Simulation summary

monoclinic PtCrTe₂ (C2/m) by DFT-r2SCAN -> B0 62 GPa
cubic NiGa (P2₁3) by DFT-PBEsol -> B0 166 GPa
monoclinic Mg₅VO₆ (C2/m) by r2SCAN+U -> B0 170 GPa
orthorhombic FeCo₂Al₈ (Immm) by DFT-r2SCAN -> B0 130 GPa
monoclinic V₈ReGe (P2/m) by DFT-PBEsol -> B0 214 GPa
CaBe5P4 (P21/c) by DFT-r2SCAN -> B0 87 GPa
monoclinic NiAl₃O₅ (P2/m) by r2SCAN+U -> B0 158 GPa
rhombohedral Ni₂Sn₃O₈ (R3̄m) by r2SCAN+U -> B0 101 GPa
Fe5Si (P-3m1) by DFT-r2SCAN -> B0 175 GPa
hexagonal SrCO₃ (P6₃/m) by DFT-r2SCAN -> B0 20 GPa; vs observed: SrCO3 (strontianite, Pnma): bulk modulus = 58 GPa (isothermal, pressure derivative assumed 4, DAC compression)
orthorhombic RuB₂ (Pmmn) by DFT-r2SCAN -> B0 297 GPa; vs observed: bulk modulus = 281 GPa (X-ray diffraction under pressure)
orthorhombic ScGaAl₂O₆ (Pna2₁) by DFT-r2SCAN -> B0 199 GPa
tetragonal Co₃Rh₄Be₃ (P4/mmm) by DFT-PBEsol -> B0 232 GPa
orthorhombic RhTe₃ (Pnnm) by DFT-r2SCAN -> B0 63 GPa
rhombohedral NaSrI₃ (R3̄) by DFT-r2SCAN -> B0 15 GPa
orthorhombic CoRhSi (Cmcm) by DFT-r2SCAN -> B0 225 GPa
trigonal WMo₂N₆ (P3m1) by DFT-r2SCAN -> B0 359 GPa
rhombohedral CaAc₂AgAs₃ (R3m) by r2SCAN+rVV10 -> B0 56 GPa
hexagonal Mg₁₉SbC₂ON₇S₂ (P6₃/mmc) by DFT-r2SCAN -> B0 96 GPa
Cs3Cu2Br9 (R-3c) by DFT-r2SCAN -> B0 11 GPa
triclinic Sc₂O₂(SeO₃) (P1̄) by r2SCAN+rVV10 -> B0 54 GPa
tetragonal ThAgSbO (P4/nmm) by DFT-r2SCAN -> B0 101 GPa
tetragonal Fe₅B₃ (I4/mcm) by DFT-r2SCAN -> B0 226 GPa
monoclinic NiAl₂Cl₈ (C2/c) by r2SCAN+U+rVV10 -> B0 13 GPa